First-principles data

1. Ta₂CoC MAX phase: r²SCAN largest atomic moment 1.53 μB, magnetisation 0.00 T, size of the spin polarisation at Fermi level 0.0 %, lead of parallel spins over the best other order -37 meV per magnetic atom
2. Rb₂K₂AuSb (P6̄m2, #187): r²SCAN+rVV10 shear modulus 8 GPa, Young's modulus 21 GPa
3. SbTeI (P6₃mc, #186): r²SCAN+rVV10 energy of formation -0.26 eV per atom [experiment: SbTeI (C2/m): formation enthalpy = -55.9 kJ/mol, or -0.193 eV per atom (at 298 K, by electromotive force measurements)]
4. Ba₆O₅(OH)₂ (P1, #1): r²SCAN bulk modulus 65 GPa
5. PdBrCl (C2, #5): HSE calculated least direct gap 2.42 eV
6. RbLuTe₂ (R3̄m, #166): r²SCAN energy of formation -1.57 eV per atom
7. Li₃CaMnN₃ (R3̄, #148): r²SCAN density 3.04 g/cm³, energy above competing phases -25 meV/atom, cohesive energy 3.86 eV/atom
8. NpRh₂Ge₂ (I4/mmm, #139): GGA-PBE calculated band gap 0.00 eV
9. Hg₃O₂Cl₂ (I2₁3, #199): r²SCAN net moment 0.00 μB per atom
10. matlockite-type BaHCl: GGA-PBE volume 23.6 Å³ per atom [experiment: volume = 23.32 Å³/atom (diffraction)]
11. Rh₅Pd₃P₄ (P4̄3m, #215): r²SCAN shear modulus 73 GPa, Young's modulus 196 GPa
12. ordered CuTe₀.₅S₁.₅ (Cm, #8), compare: mixture: GGA-PBEsol volume in PBEsol 18.86 Å³ per atom, formation energy in PBEsol -0.118 eV per atom
13. Cs₃ReO₅ (Cmcm, #63): r²SCAN calculated band gap 3.08 eV
14. AgAsSe2 (Cc): HSE calculated band gap 0.59 eV [experiment: AgAsSe2 (rocksalt (B1), Fm-3m): band gap = 0.9 eV]
15. CsLiS (P2₁3, #198): r²SCAN energy of formation -1.35 eV per atom
16. FeRh₂As (I4/mmm, #139): r²SCAN largest atomic moment 3.34 μB, magnetisation 0.87 T, size of the spin polarisation at Fermi level 55 %, lead of parallel spins over the best other order 33 meV per magnetic atom